Simulation summary

| crystal | symmetry | system | experiment | theory | remark | result |
|---|---|---|---|---|---|---|
| Ba3Sb2O8 | R-3m | +1.2% biaxial strain in the (0001) plane | - | hybrid DFT (HSE06) | - | calculated direct gap E$_{g}$,dir 4.675 eV; total energy per atom referenced to zero strain 1.534 meV/atom; mean in-plane normal stress in the tension-positive convention 1.143 GPa |
| KAuC2 | P42/mmc | +1.2% biaxial strain in the (001) plane | - | EV93 | - | calculated direct gap E$_{g}$,dir 2.456 eV |
| indium zirconium chloride (In$_{2}$ZrCl$_{6}$) | No. 164 | - | - | r2SCAN+rVV10 | - | calculated direct gap E$_{g}$,dir 3.135 eV |
| SrLu$_{2}$O$_{4}$ (strontium lutetium oxide) | No. 227 | - | - | DD-RSH-CAM | - | calculated direct gap E$_{g}$,dir 6.862 eV |
| rubidium sodium magnesium arsenide (RbNaMg$_{2}$As$_{2}$) | No. 99 | - | - | PBEsol+D3(BJ) | - | calculated direct gap E$_{g}$,dir 1.016 eV |
| Ag$_{2}$HgGeSe$_{3}$Te | No. 8 | at 3 GPa | - | hybrid DFT (HSE06) | - | calculated direct gap E$_{g}$,dir 0.526 eV |
| C | Fd-3m | - | smallest direct gap 7.3 eV (diamond, Γ25'v to Γ15c) | rMGGAC | - | calculated direct gap E$_{g}$,dir 6.230 eV |
| copper indium gallium oxide (Cu$_{2}$InGaO$_{4}$) | No. 10 | - | - | DD-PBE0 | - | calculated direct gap E$_{g}$,dir 2.286 eV |
| Cs2NaRhCl6 | P-3m1 | - | - | r2SCAN+D3(BJ)+SOC | - | calculated direct gap E$_{g}$,dir 2.071 eV |
| ZnAl$_{2}$Se$_{4}$ (zinc aluminum selenide) | No. 111 | - | ZnAl2Se4 (I-4): band gap 3.52 eV (13 K, optical energy gap) | evGW0@PBEsol | - | calculated direct gap E$_{g}$,dir 3.471 eV |
| Fr2AgGaF6 | Fm-3m | +0.75% biaxial strain in the (111) plane | - | r2SCAN+D3(BJ)-ATM | - | calculated direct gap E$_{g}$,dir 3.350 eV |
| K2YO6I | Fm-3m | +3% biaxial strain in the (001) plane, other dimensions held | - | DD-PBE0 | - | calculated direct gap E$_{g}$,dir 5.176 eV |
| silver cadmium gallium selenide (AgCdGaSe$_{3}$) | No. 8 | - | - | hybrid DFT (HSE06) | - | calculated direct gap E$_{g}$,dir 0.852 eV |
| In$_{3}$AsS$_{3}$ | No. 8 | +4.5% uniaxial deformation along [001], cell otherwise fixed | - | RS-DDH | - | calculated direct gap E$_{g}$,dir 1.048 eV |
| barium strontium zirconium sulfide (BaSrZrS$_{4}$) | No. 11 | constrained to the BaSrTiS$_{4}$ lattice | - | DFT (PBEsol) | - | calculated direct gap E$_{g}$,dir 2.076 eV |
| rubidium thallium iodide (Rb$_{2}$TlI$_{3}$) | No. 71 | - | - | evGW0@r2SCAN | - | calculated direct gap E$_{g}$,dir 5.699 eV |
| CaHSCl | No. 186 | constrained to the SrHSCl lattice | - | DD-r2SCANH | - | calculated direct gap E$_{g}$,dir 6.996 eV |
| thallium aluminum sulfide (TlAlS$_{2}$) | No. 119 | - | - | WC | - | calculated direct gap E$_{g}$,dir 1.932 eV |
| barium strontium hafnium oxide (Ba$_{2}$SrHf$_{3}$O$_{9}$) | No. 164 | - | - | OFR2 | - | calculated direct gap E$_{g}$,dir 3.960 eV |
| Ga3Al2P3Sb2 | Imm2 | -1% biaxial strain in the (001) plane | - | DFT (PBEsol) | - | calculated direct gap E$_{g}$,dir 0.284 eV |
| Zn2BiSbO6 | R-3 | - | - | HISS | - | calculated direct gap E$_{g}$,dir 4.422 eV |
| In$_{2}$Al$_{3}$As$_{3}$Bi$_{2}$ | No. 44 | constrained to the In$_{2}$Al$_{3}$As$_{3}$Sb$_{2}$ lattice | - | hybrid DFT (HSE06) | - | calculated direct gap E$_{g}$,dir 0.434 eV |
| AgHg2AlSe4 | I-42m | - | - | hybrid DFT (HSE06) | - | calculated direct gap E$_{g}$,dir 0.958 eV |
| Rb$_{3}$GaP$_{2}$O$_{8}$ | No. 12 | - | - | hybrid DFT (HSE06) | - | calculated direct gap E$_{g}$,dir 6.446 eV |
| cesium lithium titanium fluoride (CsLiTiF$_{6}$) | No. 149 | - | - | hybrid DFT (HSE06) | - | calculated direct gap E$_{g}$,dir 7.031 eV |
| Zn$_{5}$S$_{4}$Se | No. 160 | - | - | hybrid DFT (HSE06) | - | calculated direct gap E$_{g}$,dir 2.662 eV; m$_{h}$* (harmonic average over directions) 0.436 m_e |
| Rb2K3NaO2Te | Pmm2 | - | - | SCAN+rVV10 | doubtful: the cell isn't fully relaxed | calculated direct gap E$_{g}$,dir 0.742 eV |
| potassium strontium mercury phosphide (KSrHgP) | No. 216 | - | - | r2SCAN+D3(BJ) | - | calculated direct gap E$_{g}$,dir 1.342 eV |
| Ta$_{2}$O$_{5}$ (ditantalum pentoxide) | No. 59 | constrained to the V$_{2}$O$_{5}$ lattice | unstrained Ta2O5 (Amm2): band gap 4.0 eV (powder, diffuse reflectance) | HSE06+D3(BJ) | - | calculated direct gap E$_{g}$,dir 4.210 eV |
| Li2O | Fm-3m | +6.75% shear strain between [001] and [110] | - | DSH | - | calculated direct gap E$_{g}$,dir 9.222 eV |
| HfRhBi | F-43m | on the lattice of HfRhSb | - | mTASK | - | calculated direct gap E$_{g}$,dir 1.031 eV |
| Mg5S3Se2 | Cm | - | - | hybrid DFT (HSE06) | - | calculated direct gap E$_{g}$,dir 3.884 eV |